Calculated properties

DFT-r2SCAN gives monoclinic Al$_{24}$Pt$_9$Y$_4$ (space group No. 12) a cell volume per atom of 16.9 Å³/atom.
DFT-r2SCAN predicts that hexagonal Mo$_3$Ti$_2$HfC$_6$ (space group No. 193) has a cell volume per atom of 10.5 Å³/atom.
DFT-r2SCAN gives hexagonal CuCeSb (space group No. 194) a cell volume per atom of 24.1 Å³/atom.
DFT-r2SCAN predicts that tetragonal ThMg$_4$N$_4$ (space group No. 87) has a cell volume per atom of 12.9 Å³/atom.
DFT-r2SCAN predicts that tetragonal LaB$_3$N (space group No. 139) has a cell volume per atom of 11.9 Å³/atom.
DFT-r2SCAN predicts that tetragonal Ga$_3$NiCa (space group No. 107) has a cell volume per atom of 17.9 Å³/atom.
DFT-r2SCAN gives MgTi5Al4 (space group P4/m) a cell volume per atom of 16.8 Å³/atom.
DFT-r2SCAN predicts that NaBaCuSe2 (space group Fddd) has a cell volume per atom of 24.4 Å³/atom.
DFT-r2SCAN gives Al5SnAs3Te (space group Cm) a cell volume per atom of 25.6 Å³/atom.
HSE06+D3 predicts that orthorhombic AlLiRb$_2$As$_2$ (space group No. 51) has a cell volume per atom of 27.5 Å³/atom.
DFT-r2SCAN predicts that monoclinic Hf$_{20}$SrSe$_{12}$ (space group No. 10) has a cell volume per atom of 22.0 Å³/atom.
r²SCANh gives triclinic ReTa$_5$La$_3$Rb$_3$O$_{21}$ (space group No. 1) a cell volume per atom of 15.2 Å³/atom.
DFT-r2SCAN predicts that orthorhombic Fe$_6$GeSb$_3$ (space group No. 63) has a cell volume per atom of 16.2 Å³/atom.
DFT-r2SCAN predicts that cubic Be$_{13}$Ra (space group No. 226) has a cell volume per atom of 11.1 Å³/atom.
DFT-HSE06 gives tetragonal Mg$_2$LaPN$_4$ (space group No. 121) a cell volume per atom of 12.2 Å³/atom.
DFT-HSE06 predicts that orthorhombic Cs$_3$KSO$_4$Te (space group No. 26) has a cell volume per atom of 28.9 Å³/atom.
DFT-r2SCAN predicts that orthorhombic Al$_3$Ga$_2$CoZr (space group No. 65) has a cell volume per atom of 15.8 Å³/atom.
r²SCAN+rVV10 predicts that CuNi2GeTe8 (space group P-3m1) has a cell volume per atom of 23.8 Å³/atom.
DFT-r2SCAN predicts that orthorhombic NiSrO$_2$ (space group No. 63) has a cell volume per atom of 13.8 Å³/atom. In experiments on it, the volume is 14.34 Å³/atom (diffraction).
DFT-r2SCAN gives NaCa4Ag2Te6 (space group R-3m) a cell volume per atom of 30.7 Å³/atom.
DFT-r2SCAN predicts that cubic RuMn$_{15}$N$_{16}$ (space group No. 229) has a cell volume per atom of 9.2 Å³/atom.
DFT-r2SCAN gives cubic ordered K$_{0.5}$Li$_{0.5}$Ba$_{0.5}$Ca$_{0.5}$H$_3$ (space group No. 216) a cell volume per atom of 15.0 Å³/atom.
r²SCAN+rVV10 gives monoclinic ScLuNa$_2$O$_4$ (space group No. 12) a cell volume per atom of 12.2 Å³/atom.
r²SCAN+U gives monoclinic AlFeLi$_2$O$_4$ (space group No. 7) a cell volume per atom of 10.6 Å³/atom.